Calculated properties

Compound & Space group & System & measured & Functional & Remark & Result \\
\hline
As$_4$Ge$_3$ & P-43m, no. 215 & - & - & r2SCAN meta-GGA & - & mass density 5.270 g/cm3; mean nearest-neighbour (NN) spacing 2.472 Å; lattice parameter a 5.463 Å; average nearest-neighbor distance at the 4-coordinate Ge site 2.472 Å \\
Au$_2$Pt & C2/m, no. 12 & uniaxial strain ∥ [100]: +2.4%, transverse dimensions constant & - & r2SCAN meta-GGA & - & N(E) within ~0.2 eV of E$_F$ 0.470 states/eV per atom; strain-induced change in total energy 6.396 meV/atom; applied uniaxial stress (σ > 0 for tension) 4.816 GPa \\
BaSr2CdTe4 & Cmmm & - & - & DFT (PBEsol) & - & calculated smallest valence-to-conduction band gap at the same k-point 0.988 eV \\
SrPdZn4 & P-6m2 & - & - & r2SCAN meta-GGA & - & lowest zone-centre optic mode frequency (negative when imaginary) 75.44 cm⁻¹ \\
ClF$_2$Na$_3$ & P-3m1, no. 164 & - & - & B1WC & - & calculated E$_{gap}$ 5.30 eV \\
Al$_3$Si$_3$Y$_2$ & Pmmm, no. 47 & at the lattice parameters of Y$_2$Ga$_3$Al$_3$ & - & HSE12s & doubtful: the k-mesh, or the interpolation on it, may be too coarse & N(E) within ~0.2 eV of E$_F$ 0.450 states/eV per atom \\
Ag$_2$HgPbTe$_4$ & I-42m, no. 121 & - & - & N12 & - & calculated E$_{gap}$ 0.00 eV \\
alpha-Ti & - & under uniaxial strain of -2.4% in the [1-100] direction & unstrained Ti (α (hcp), P63/mmc): a = 2.95, c = 4.65 Å; unstrained Ti (α, hexagonal, P63/mmc): density = 4.505 g/cm³ (293 K) & DFT (PBEsol) & - & lattice parameter a 2.856 Å; lattice parameter c 4.618 Å; mass density 4.795 g/cm3; mean nearest-neighbour (NN) spacing 2.838 Å; smallest first-neighbour distance of titanium 2.838 Å; d$_{max}$ from Ti to its first coordination shell 2.928 Å \\
Rb4SeSO6 & P3m1 & - & - & r2SCAN+D3(BJ) & - & m$_e$* 2.15 m_e \\
SSr & R3m, no. 160 & - & SSr (Fm-3m): volume = 27.26 Å³/atom (diffraction) & PBE0 & - & cell volume per atom 27.6 A^3/atom \\
BrOSr & C2/m, no. 12 & pressurized to 6 GPa & - & PET-MAD-S 1.6+D3(BJ) (machine-learned potential) & - & lowest zone-centre optic mode frequency (negative when imaginary) 93.26 cm⁻¹ \\
BiF$_4$In & C2/c, no. 15 & - & - & PET-MAD-S 1.6 (machine-learned potential) & - & formation energy from the elements -2.30 eV atom⁻¹ \\
BiInSe$_2$ & R3m, no. 160 & - & - & optB88-vdW & - & calculated smallest valence-to-conduction band gap at the same k-point 0.346 eV \\
Ca$_3$Ge$_4$Sr & Cm, no. 8 & under uniaxial strain of -1% in the [100] direction & - & HSE06 hybrid DFT & - & N(E) within ~0.2 eV of E$_F$ 0.317 states/eV per atom; strain-induced change in total energy 0.575 meV/atom; applied uniaxial stress (σ > 0 for tension) -0.722 GPa \\
Ba$_2$H$_6$Os & Fm-3m, no. 225 & - & - & HSE06 hybrid DFT & - & cell volume per atom 14.4 A^3/atom \\
Co$_2$GeSn$_2$ & P-3m1, no. 164 & - & - & r2SCAN meta-GGA & - & cell volume per atom 16.1 A^3/atom \\